First-principles data

Calculations on a neutral selenium monovacancy (VSe) (site 3 of 4) in ordered Cd0.5Zn0.5S0.5Se0.5 in No. 160 (supercell of 48 atoms) with HSE06 yield a calculated width of the largest electronic gap close to EF of 1.379 eV and a calculated energy gap between occupied and unoccupied states of 1.379 eV. Experiment gives Cd0.5Zn0.5S0.5Se0.5 (wurtzite, P63mc) a band gap of 2.43 eV (film, 300 K, optical transmission).
With rev-vdW-DF2, we obtain for an arsenic dopant on a sulfur site (AsS) (5-fold site) in Cu1 S3 Sr1 Y1 in No. 63 (sublattice concentration 1/18) a calculated width of the largest electronic gap close to EF of 1.023 eV and a calculated energy gap between occupied and unoccupied states of 0.000 eV.
With r2SCAN, we obtain for a zinc dopant on a magnesium site (ZnMg) (4-fold site) in hexagonal magnesium boron nitride (with 4.17% zinc) a calculated width of the largest electronic gap close to EF of 1.760 eV and a calculated energy gap between occupied and unoccupied states of 1.760 eV.
Calculations on B12 Ca1 Sn1 in No. 225 with r2SCAN yield a calculated width of the largest electronic gap close to EF of 0.489 eV and a calculated energy gap between occupied and unoccupied states of 0.489 eV.
Calculations on a neutral calcium monovacancy (VCa) (10-fold site) in As3 Ca2 Zn2 in No. 2 (supercell of 28 atoms) with OFR2 yield a calculated width of the largest electronic gap close to EF of 0.353 eV and a calculated energy gap between occupied and unoccupied states of 0.000 eV.
With M08-SO, we obtain for a neutral arsenic monovacancy (VAs) (site 2 of 3) in Al6 As3 Ga1 P4 in No. 160 (supercell of 42 atoms) a calculated width of the largest electronic gap close to EF of 1.350 eV, a calculated energy gap between occupied and unoccupied states of 0.000 eV and a maximum local spin moment of 0.078 μ_B.
Calculations on Ge1 Li1 Se2 in No. 2 with HSE06 yield a calculated width of the largest electronic gap close to EF of 2.087 eV and a calculated energy gap between occupied and unoccupied states of 2.087 eV. When it is measured, the band gap is 2.08 eV (UV-visible-NIR diffuse reflectance).
Calculations on RbK2BiI6 in R3 with evGW0@r2SCAN yield a calculated width of the largest electronic gap close to EF of 5.298 eV and a calculated energy gap between occupied and unoccupied states of 5.298 eV.
Calculations on a tin dopant on an iron site (SnFe) in Fe1 Li1 Mg1 O3 in No. 5 (sublattice concentration 1/8) with HSE06 yield a calculated width of the largest electronic gap close to EF of 2.300 eV, a net magnetic moment of the simulation cell (spin only) of 4 μ_B and a maximum local spin moment of 4.150 μ_B.
Calculations on NaLaTi2O6 (sodium lanthanum titanate) in No. 146 with PBE0 yield a calculated width of the largest electronic gap close to EF of 4.564 eV and a calculated energy gap between occupied and unoccupied states of 4.564 eV.
With HSE06, we obtain for a silicon dopant on an aluminum site (SiAl) (site 2 of 2) in ordered In0.25Al0.75As in No. 25 (sublattice concentration 1/12) a calculated width of the largest electronic gap close to EF of 1.653 eV and a calculated energy gap between occupied and unoccupied states of 0.000 eV.
With CAM-B3LYP, we obtain for Fr2GeP2 in Ibam a calculated width of the largest electronic gap close to EF of 4.277 eV and a calculated energy gap between occupied and unoccupied states of 4.277 eV.
Calculations on Bi substituting for Mg (site 1 of 2) in MgCdTe2 in R3m (1 in 8) with r2SCAN+D3(BJ) yield a calculated width of the largest electronic gap close to EF of 0.596 eV and a calculated energy gap between occupied and unoccupied states of 0.596 eV.
Calculations on an antimony dopant on a mercury site (SbHg) in Ag1 Al1 Hg2 S4 in No. 121 (sublattice concentration 1/8) with HSE06 yield a calculated width of the largest electronic gap close to EF of 1.316 eV and a calculated energy gap between occupied and unoccupied states of 0.000 eV.
Calculations on ordered In0.5Ga0.5Se0.5Te0.5 in No. 186 with HSE06+D3(BJ) yield a calculated width of the largest electronic gap close to EF of 1.174 eV and a calculated energy gap between occupied and unoccupied states of 1.174 eV.
With HSE06, we obtain for a germanium dopant on a carbon site (GeC) in monoclinic barium carbonate (sublattice concentration 1/8) a calculated width of the largest electronic gap close to EF of 4.732 eV and a calculated energy gap between occupied and unoccupied states of 4.732 eV.
With HSE06, we obtain for a neutral Hg vacancy (next to 3 Se and 1 Te) in HgZnSeTe in R3m (32-atom cell) a calculated width of the largest electronic gap close to EF of 0.948 eV and a calculated energy gap between occupied and unoccupied states of 0.000 eV.
With r2SCANh, we obtain for Ca2Ru3O8 in P1 a calculated width of the largest electronic gap close to EF of 1.014 eV, a calculated energy gap between occupied and unoccupied states of 1.014 eV and a maximum local spin moment of 1.303 μ_B.
With PBEsol, we obtain for a neutral fluorine monovacancy (VF) in Ba2 Br1 F2 I1 in No. 99 (supercell of 24 atoms) a calculated width of the largest electronic gap close to EF of 3.060 eV and a calculated energy gap between occupied and unoccupied states of 0.553 eV.
Calculations on Ag3 Sb1 Se3 in No. 148 with HSE06 yield a calculated width of the largest electronic gap close to EF of 0.995 eV and a calculated energy gap between occupied and unoccupied states of 0.995 eV.
Calculations on ordered Ga0.5Al0.5P0.25As0.75 in No. 8 with PBEsol0 yield a calculated width of the largest electronic gap close to EF of 2.556 eV and a calculated energy gap between occupied and unoccupied states of 2.556 eV.
With r2SCAN, we obtain for a bismuth dopant on a magnesium site (BiMg) in Ag1 In1 Mg2 S4 in No. 121 (sublattice concentration 1/10) (remark: doubtful: the moment doesn't fit the electron count, so bands are partly filled on this k-mesh) a calculated width of the largest electronic gap close to EF of 2.058 eV and a calculated energy gap between occupied and unoccupied states of 0.000 eV.
With PBEsol+D3(BJ), we obtain for a phosphorus dopant on a sulfur site (PS) in ordered Mg0.5Cd0.5S0.5Te0.5 in No. 24 (sublattice concentration 1/8) a calculated width of the largest electronic gap close to EF of 1.181 eV and a calculated energy gap between occupied and unoccupied states of 0.000 eV.
Calculations on palmierite-type strontium orthovanadate with HISS yield a calculated width of the largest electronic gap close to EF of 6.010 eV and a calculated energy gap between occupied and unoccupied states of 6.010 eV. Experiment gives it an optical gap of 3.85 eV (rhombohedral, fundamental absorption boundary, optical absorption).
With HISS, we obtain for InN in F-43m a calculated width of the largest electronic gap close to EF of 1.312 eV and a calculated energy gap between occupied and unoccupied states of 1.312 eV. In experiments on it, the band gap is 0.61 eV (zincblende, direct).
Calculations on a neutral magnesium monovacancy (VMg) in ordered Mg0.25Cd0.25Zn0.5O in No. 121 (supercell of 32 atoms) with HSE06 yield a calculated width of the largest electronic gap close to EF of 0.983 eV, a calculated energy gap between occupied and unoccupied states of 0.625 eV, a net magnetic moment of the simulation cell (spin only) of 2 μ_B and a maximum local spin moment of 0.418 μ_B.
Calculations on a tungsten dopant on an indium site (WIn) in In1 Si1 Te3 in No. 162 (sublattice concentration 1/6) with CAM-B3LYP yield a calculated width of the largest electronic gap close to EF of 3.368 eV, a calculated energy gap between occupied and unoccupied states of 3.368 eV, a net magnetic moment of the simulation cell (spin only) of 3 μ_B and a maximum local spin moment of 2.087 μ_B.
Calculations on a neutral O vacancy (site 3 of 3) in CaMg3O4 in Pmmm (32-atom cell) with TPSS yield a calculated width of the largest electronic gap close to EF of 2.390 eV and a calculated energy gap between occupied and unoccupied states of 2.230 eV.
Calculations on AsNbO4 in Pc with MS-PBEl yield a calculated width of the largest electronic gap close to EF of 2.329 eV and a calculated energy gap between occupied and unoccupied states of 2.329 eV.
Calculations on a selenium dopant on a nitrogen site (SeN) (4-fold site) in Hf2 N2 O1 in No. 11 (sublattice concentration 1/16) with r2SCAN yield a calculated width of the largest electronic gap close to EF of 1.482 eV and a calculated energy gap between occupied and unoccupied states of 0.000 eV.
With HISS, we obtain for an indium dopant on a gallium site (InGa) in ordered Sc0.4Ga0.2Al0.4N in No. 166 (sublattice concentration 1/4) a calculated width of the largest electronic gap close to EF of 3.096 eV and a calculated energy gap between occupied and unoccupied states of 3.096 eV.
With LDA, we obtain for a mercury dopant on an indium site (HgIn) in Ba2 In1 O6 Sb1 in No. 225 (sublattice concentration 1/4) (remark: doubtful: a missing or small moment may come from starting with too little spin, or none) a calculated width of the largest electronic gap close to EF of 0.737 eV.